With WC, we obtain for a neutral missing Mg atom (v_Mg) in tetragonal MgY2ScC (space group #123) (40-atom cell) a mean density of states in a window of roughly ±0.4 eV centred on EF of 0.893 states/eV per atom. Calculations on Si replacing Ge (Si_Ge) in tetragonal Ca5GaGe2 (space group #140) (1 in 8) with HSE12s yield a mean density of states in a window of roughly ±0.4 eV centred on EF of 0.512 states/eV per atom. Calculations on hexagonal LuNiPb (space group #189) with r2SCAN yield a mean density of states in a window of roughly ±0.4 eV centred on EF of 0.394 states/eV per atom. Calculations on Fe5Co (space group P2/m) with HSE06 yield a mean density of states in a window of roughly ±0.4 eV centred on EF of 0.364 states/eV per atom, an electron spin polarization in an energy window around EF of -42.21 % and a largest atomic spin magnetic moment of 3.256 μB. Calculations on Zn replacing Mg (Zn_Mg) in orthorhombic Mg2La3Au3Sn (space group #38) (1 in 8) with PBEsol yield a mean density of states in a window of roughly ±0.4 eV centred on EF of 0.643 states/eV per atom. With PBEsol, we obtain for tetragonal SrCr2As2 (space group #139) (remark: not the ground state) a mean density of states in a window of roughly ±0.4 eV centred on EF of 0.879 states/eV per atom, an electron spin polarization in an energy window around EF of 9.62 % and a largest atomic spin magnetic moment of 1.851 μB. In experiments on it, the ordered moment is 1.9 μB (for Cr, give or take 0.1, at 12 K, by neutron diffraction, on a polycrystal). With optB86b-vdW, we obtain for tetragonal Ni6Sb (space group #123) a mean density of states in a window of roughly ±0.4 eV centred on EF of 1.379 states/eV per atom, an electron spin polarization in an energy window around EF of -30.63 % and a largest atomic spin magnetic moment of 0.544 μB. Calculations on Ni replacing Co (Ni_Co) (next to 9 Co and 3 Rh) in trigonal RhCo2Ag (space group #156) (1 in 18) with r2SCAN (remark: doubtful: the cells may differ in a second way, such as a distortion that only some of them made, so their differences needn't come from the stated change) yield a mean density of states in a window of roughly ±0.4 eV centred on EF of 0.742 states/eV per atom. Calculations on Au replacing In (Au_In) in TiAl3-type Pd3In (space group #139) (1 in 8) with HSE06 yield a mean density of states in a window of roughly ±0.4 eV centred on EF of 0.364 states/eV per atom. Calculations on a neutral native Se interstitial (Se_i) in rhombohedral Y4TeSe2 (space group #166) (28-atom cell) with r2SCAN yield a mean density of states in a window of roughly ±0.4 eV centred on EF of 0.464 states/eV per atom. Calculations on Zr replacing Hf (Zr_Hf) (site 5 of 5) in rhombohedral Hf5Ti2C3N4 (space group #160) (20% Zr) with PBEsol yield a mean density of states in a window of roughly ±0.4 eV centred on EF of 0.274 states/eV per atom. Calculations on S replacing C (S_C) in rhombohedral Ge2SiC (space group #160) (25% S) with r2SCAN yield a mean density of states in a window of roughly ±0.4 eV centred on EF of 0.172 states/eV per atom.